LaBi2O4Cl [P4/mmm], neutral antisite La on the Bi sublattice (LaBi), calculated in a cell of 32 atoms; HSE06@PBE; calculated largest Eg near the Fermi energy: 2.753 eV; calculated ε(lowest unoccupied) − ε(highest occupied): 2.753 eV [experimental value: undoped LaBi2O4Cl (P21/c): band gap = 2.79 eV (powder, optical absorption edge)]
Cs2SnSe3 [C2/m]; r2SCAN; calculated largest Eg near the Fermi energy: 2.240 eV; calculated ε(lowest unoccupied) − ε(highest occupied): 2.240 eV
MnSO4 [Cmcm]; r2SCANh; calculated largest Eg near the Fermi energy: 4.146 eV; calculated ε(lowest unoccupied) − ε(highest occupied): 4.146 eV; maximum atom-resolved spin moment: 4.619 μ_B [experimental value: ordered moment = 4.8 μB (for Mn, at 4.2 K, by neutron diffraction, on a polycrystal)]
ordered Cs0.5Rb0.5O [Imm2], neutral O interstitial (O_i), calculated in a cell of 32 atoms; HSE06@PBE; calculated largest Eg near the Fermi energy: 3.588 eV; calculated ε(lowest unoccupied) − ε(highest occupied): 3.588 eV
wurtzite BAs [P6_3mc], neutral B-site vacancy (VB), calculated in a cell of 36 atoms; r2SCAN+D3(BJ); calculated largest Eg near the Fermi energy: 0.753 eV; calculated ε(lowest unoccupied) − ε(highest occupied): 0.000 eV [experimental value: undoped BAs (zincblende, F-43m): band gap = 1.82 eV]
ordered Ga0.5Al0.5N [Cm], neutral antisite Al on the Ga sublattice (AlGa) (site 1 of 3), calculated in a cell of 48 atoms; HSE06; calculated largest Eg near the Fermi energy: 4.079 eV; calculated ε(lowest unoccupied) − ε(highest occupied): 4.079 eV
ordered Mg0.5Zn0.5O [P3m1], neutral O-site vacancy (VO) (site 4 of 6), calculated in a cell of 36 atoms; HSE06@PBE; calculated largest Eg near the Fermi energy: 1.437 eV; calculated ε(lowest unoccupied) − ε(highest occupied): 0.960 eV [experimental value: Mg0.5Zn0.5O (alloy): band gap = 4.5 eV (film)]
Ba2ZnGe2O7 [P-421m]; HSE06@PBE; calculated largest Eg near the Fermi energy: 5.109 eV; calculated ε(lowest unoccupied) − ε(highest occupied): 5.109 eV
ordered KTa0.5Nb0.5O3 [P4/mmm], neutral antisite Nb on the Ta sublattice (NbTa), calculated in a cell of 40 atoms; HSE06@PBE; calculated largest Eg near the Fermi energy: 3.488 eV; calculated ε(lowest unoccupied) − ε(highest occupied): 3.488 eV [experimental value: undoped KTa0.5Nb0.5O3 (alloy): band gap = 3.6 eV]
ordered CdS0.5Se0.5 [P3m1], substitutional Ag impurity at the Cd site (AgCd) (site 2 of 6), 5.56% Ag-doped; PBEsol (remark: doubtful: the moment doesn't fit the electron count, so bands are partly filled on this k-mesh); calculated largest Eg near the Fermi energy: 0.356 eV; calculated ε(lowest unoccupied) − ε(highest occupied): 0.000 eV
BaAl2B2O7 [R32], neutral O-site vacancy (VO) (2-fold site), calculated in a cell of 48 atoms; PBEsol; calculated largest Eg near the Fermi energy: 3.488 eV; calculated ε(lowest unoccupied) − ε(highest occupied): 3.488 eV [experimental value: undoped BaAl2B2O7 (R32): optical gap = 6.19 eV]
Na3OCl [Pm-3m], neutral Li interstitial (Li_i), calculated in a cell of 40 atoms; PBEsol; calculated largest Eg near the Fermi energy: 1.904 eV; calculated ε(lowest unoccupied) − ε(highest occupied): 0.000 eV
ordered Al0.5Ga1.5O3 [R3]; r2SCAN+SOC; calculated largest Eg near the Fermi energy: 4.199 eV; calculated ε(lowest unoccupied) − ε(highest occupied): 4.199 eV [experimental value: Al0.5Ga1.5O3 (alloy, monoclinic beta, C2/m): band gap = 5.15 eV (film, XPS energy loss onset)]
ordered In0.5Ga0.5AlO3 [R3]; mBJ; calculated largest Eg near the Fermi energy: 5.048 eV; calculated ε(lowest unoccupied) − ε(highest occupied): 5.048 eV
Ge2CO2 [I-4m2], neutral Ge vacancy, 25-atom cell; PBE+D3(BJ); calculated largest Eg near the Fermi energy: 0.833 eV; calculated ε(lowest unoccupied) − ε(highest occupied): 0.031 eV
ordered AlTe0.5Se0.125S0.375, 2D sheet; LDA; calculated largest Eg near the Fermi energy: 1.169 eV; calculated ε(lowest unoccupied) − ε(highest occupied): 1.169 eV